crystal  symmetry  system  measured  method  remark  result
ordered In0.5Al0.5MnGe  P4mm, #99  -  -  WC  -  density of states within about 0.4 eV of the Fermi energy 0.541 states/eV per atom; spin polarization P close to the Fermi level -7.13 %; maximum local spin moment 2.067 μ_B
LaIn2Ga4  Cmm2, #35  -  -  LDA  doubtful  density of states within about 0.4 eV of the Fermi energy 0.217 states/eV per atom
α-GeSe  -  nanosheet, 2-layer slab  GeSe (orthorhombic (GeS-type, Pnma)): ionisation energy 5.47 eV (photoemission)  LDA  -  valence band maximum below the vacuum level 4.43 eV
hexagonal close-packed Ir  -  (11-20)-oriented surface, 6.9 Å thick film  Ir (phase not stated): work function 5.4 eV (Richardson work function, thermionic emission)  LDA  -  workfunction 5.31 eV
WSeTe  P-3m1  sheet, 3 layers  -  r2SCAN  doubtful  valence band maximum below the vacuum level 4.27 eV
ordered W0.5Mo0.5B2  R3m, #160  -  -  PW91  -  density of states within about 0.4 eV of the Fermi energy 0.278 states/eV per atom
ordered Cs0.5K0.5HF2  I422, #97  (1 0 0)-oriented surface, 14.8 Å thick film  -  PBEsol  doubtful: the cells may differ in a second way, such as a distortion that only some of them made, so their differences needn't come from the stated change  specific surface energy 0.11 J m-2
α-Al2O3  -  (0001)-oriented surface, 4.3 Å thick film  -  PBEsol  -  nearest-neighbor distance averaged over all atoms 1.744 angstrom; height difference between the highest and lowest nuclei in the film 2.769 angstrom; smallest interatomic separation 1.707 angstrom
B1 PbS  -  (1 1 0)-oriented surface, 6.4 Å thick film  -  SCAN  doubtful: it includes the strain energy of another functional's geometry  specific surface energy 0.69 J m-2
ScIn2Cu3O6  C2/m, #12  (0 1 0)-oriented surface, 14.8 Å thick film  -  r2SCAN  -  calculated band gap 0.84 eV
ordered PbS0.5Se0.5  C2/m, #12  (0 1 0)-oriented surface, 4.2 Å thick film  -  PBEsol  doubtful: it includes the strain energy of another functional's geometry  specific surface energy 0.34 J m-2
HfZr2N3  I4/mmm, #139  (0 0 1)-oriented surface, 6.8 Å thick film  -  PBEsol  -  nearest-neighbor distance averaged over all atoms 2.207 angstrom; height difference between the highest and lowest nuclei in the film 4.657 angstrom; smallest interatomic separation 2.141 angstrom
SrMg2Bi2  P-3m1, #164  neutral interstitial Mg, supercell size: 30 atoms, reference: pure elements  -  r2SCAN  -  defect formation enthalpy ΔH_f 1.76 eV
TaNO  C2/m  -  -  PBE  doubtful: it includes the strain energy of another functional's geometry  formation energy per atom -2.03 eV atom⁻¹
Sn2SbCl  R-3m  S substituting for Cl, 1 in 7  -  PBE  -  unit cell dimension a 4.461 angstrom; lattice constant c 20.99 angstrom; average bond length at the dopant site (6 nearest neighbors) 2.975 angstrom; atomic volume change ΔΩ/Ω_0 -2.363 %
PtNi2  -  film with its surfaces parallel to the (110) planes, ~8 Å thick ({100} of the parent cubic lattice)  -  LDA  -  density of states within about 0.2 eV of the Fermi energy 1.786 states/eV per atom; spin polarization P close to the Fermi level -56.32 %; maximum local spin moment 0.675 μ_B
PtTe2  P-3m1  (10-10) surface, 3.5 Å film  -  PBEsol  -  electron affinity 4.28 eV
CdScInO4  R3m, #160  (11-20)-oriented surface, 8.7 Å thick film  -  r2SCAN  -  electron affinity 3.64 eV
PdAg3  P-6m2  (11-20) surface, 4.2 Å film  -  r2SCAN  -  density of states within about 0.2 eV of the Fermi energy 0.418 states/eV per atom
ordered Ge0.5Si0.5O2  C2, #5  -  -  r2SCAN  -  formation energy per atom -2.39 eV atom⁻¹
Ru  -  (0001)-oriented surface, 4.3 Å thick film  -  PBE  -  specific surface energy 2.56 J m-2
ordered Ta0.5Nb0.5C  P-6m2, #187  (11-20)-oriented surface, 7.3 Å thick film  -  RPBE  -  workfunction 3.87 eV
W2S3Se  P-3m1  -  -  PBE0@PBE  -  calculated maximum gap around the Fermi energy 1.973 eV; calculated E_gap (HOMO-LUMO) 1.973 eV
monoclinic ZnWO4  -  (0 0 1)-oriented surface, 10.0 Å thick film  -  HSE06@PBE  -  valence band maximum below the vacuum level 9.03 eV
ordered AlP0.5As0.5  R3m, #160  (11-20)-oriented surface, 6.0 Å thick film  -  HSEsol  -  calculated lowest direct band-gap energy E_dir 0.951 eV
Sr  Im-3m  (110) surface, 9.9 Å film  -  PW91  doubtful  density of states within about 0.2 eV of the Fermi energy 1.113 states/eV per atom
GeSb2Te4  R-3m, #166  neutral Ge-on-Sb antisite, supercell of 28 atoms  -  r2SCAN  -  mean outward displacement of first-shell atoms from the defect site -0.110 angstrom; maximum displacement of a host atom from its unrelaxed position 0.239 angstrom
Be3ZnO4  Amm2  -  -  PBE  -  volume 8.6 Å^3/atom
half-Heusler MgPtSb  -  neutral Sb-on-Pt antisite, supercell of 24 atoms  -  PBE  -  density of states within about 0.4 eV of the Fermi energy 0.296 states/eV per atom
Na2CdPb  F-43m, #216  neutral Cd-on-Pb antisite, supercell size: 32 atoms, reference: pure elements  -  PET-OMat-S (machine-learned potential)  -  defect formation enthalpy ΔH_f 0.09 eV
In3NAsSb  P3m1, #156  (11-20)-oriented surface, 8.3 Å thick film  -  r2SCAN  -  valence band maximum below the vacuum level 4.92 eV
GaSe  -  nanosheet  -  TPSS  -  valence band maximum below the vacuum level 5.61 eV